{"compound": "NpOS", "space_group": "P4/nmm", "method": "TM", "maximum local spin moment [μB]": 3.116}
{"compound": "NbVC(010) slab", "space_group": "C2/m", "system": "7.5 Å film", "method": "HISS", "remark": "doubtful: it includes the strain energy of another functional's geometry", "E_surf [J m-2]": 3.33}
{"compound": "Ba2CuP2O8", "system": "(001)-oriented slab, about 13 Å thick", "method": "HISS", "remark": "not the ground state", "net magnetic moment μ [Bohr magnetons per atom]": 0.08}
{"compound": "InGa2Al2P5", "space_group": "Cm", "system": "(010) surface, 5.9 Å film", "method": "HSE06 hybrid DFT", "IP [eV]": 5.98}
{"compound": "Hg2Zn3S3Te2", "space_group": "Cm", "method": "HSE06 hybrid DFT", "calculated band-gap energy [eV]": 0.86}
{"compound": "Pt5Pd2Zn", "space_group": "I4/mmm", "system": "point defect Al_Pt (next to 8 Pt and 4 Zn), 1 in 25", "method": "PET-OMat-S (machine-learned potential)", "substitutional energy [eV]": -2.24}
{"compound": "A15 Cr3Ge", "system": "point defect Mn_Ge, 1 in 8", "method": "BEEF-vdW", "D(E) averaged from about 0.4 eV below to about 0.4 eV above EF [states/eV per atom]": 0.856, "spin polarization near the Fermi level [%]": 2.63, "maximum local spin moment [μB]": 1.930}
{"compound": "BaSr2Fe2Si4O14", "space_group": "C2", "method": "MACE-MPA-0 (machine-learned potential)", "atomic volume [Å^3/atom]": 13.2}
{"compound": "IrF3", "space_group": "R-3c", "experiment": "formation enthalpy -1013 kJ/mol for Ir2F6 (0 K)", "method": "rMS-RPBEl", "remark": "doubtful: it includes the strain energy of another functional's geometry", "heat of formation [eV atom⁻¹]": -0.96}
{"compound": "Zr3Sb4", "space_group": "I4/mmm", "method": "WC", "D(E) averaged from about 0.4 eV below to about 0.4 eV above EF [states/eV per atom]": 0.552}
{"compound": "Y3ScO", "space_group": "R-3m", "system": "point defect N_O, 1 in 7", "method": "GGA-PBEsol", "substitutional energy [eV]": 2.70}
{"compound": "FePd2O6", "system": "point defect Pt_Pd in a sheet, 1 in 8", "method": "r2SCAN+rVV10", "remark": "doubtful: the cells may be in different spin or electronic states, so their differences needn't come from the stated change", "D(E) averaged from about 0.4 eV below to about 0.4 eV above EF [states/eV per atom]": 0.259, "spin polarization near the Fermi level [%]": 17.67, "net spin magnetic moment per cell [μB]": 14.65, "maximum local spin moment [μB]": 3.444}
{"compound": "Ge13Si", "space_group": "R3", "method": "r2SCAN meta-GGA", "a [Å]": 10.57, "unit-cell parameter c [Å]": 9.792}
{"compound": "Sr2IrPtGa4", "space_group": "Pm", "method": "r2SCAN meta-GGA", "D(E) averaged from about 0.4 eV below to about 0.4 eV above EF [states/eV per atom]": 0.436}
{"compound": "Hf4InC2As(11-20) slab", "space_group": "P-6m2", "system": "5.0 Å film", "method": "r2SCAN meta-GGA", "E_surf [J m-2]": 2.23}
{"compound": "RbTl2Tb3S6", "space_group": "C2/m", "method": "HSE06 hybrid DFT", "net magnetic moment μ [Bohr magnetons per atom]": 1.50}